First-principles data

Calculations on B11 TiAu (under uniaxial strain of -0.8% in the [001] direction) with DFT-PBEsol yield an electronic density of states near the Fermi level (within about 0.2 eV) of 0.515 states/eV per atom, an average Fermi velocity of 3.988 10⁵ m/s, an E(ε) − E(0) of 0.392 meV atom⁻¹ and a uniaxial stress (tension positive) of -1.028 GPa.

Calculations on BiSbOSe2 [Cmc2_1] (using the BiSbOS2 cell parameters) with DFT (r2SCAN) (remark: doubtful) yield a mh* (harmonic average over directions) of 0.408 m₀.

Calculations on Ru7Ga3 [C2/m] with GAM yield an electronic density of states near the Fermi level (within about 0.2 eV) of 0.873 states/eV per atom.

Calculations on K3BBi2 [C2/c] with PET-MAD-S 1.6 (machine-learned potential) (remark: without LO-TO splitting) yield a top zone-centre optical mode of 797 1/cm.

With MACE-MPA-0 (machine-learned potential), we obtain for Ag2GaO4 [I4_1/a] an atomic volume of 11.9 Å³/atom.

Calculations on rock-salt yttrium nitride with hybrid DFT (HSE06) yield an atomic volume of 14.5 Å³/atom. Experiment gives YN (Fm-3m) a volume of 14.50 Å³/atom (diffraction).

Calculations on In4AlP4As [I-4m2] with DFT (r2SCAN) yield a formation energy per atom of -0.43 eV per atom.

With DFT (r2SCAN), we obtain for In3Ga5As8 [R3m] (R3m ordering, 38% unlike pairs) a theoretical lowest direct bandgap of 0.218 eV.

With PBE0, we obtain for C4Cl4S3 [P-1] (+1.5% biaxial strain in the (001) plane, other dimensions held) a theoretical lowest direct bandgap of 4.056 eV.

Calculations on Pb4SSe2Te [R-3m] (R3m order with 40% unlike pairs) with DFT (r2SCAN) yield an atomic volume of 30.0 Å³/atom.

Calculations on VIn3O6 [R3] (ferromagnetic) with DFT-PBEsol yield an atomic volume of 12.0 Å³/atom.

Calculations on fct CoPt with GW (G0W0@PBEsol) yield a theoretical band gap of 0.00 eV. When CoPt (phase not stated) is measured, the band gap is 0 eV (metallic, no gap).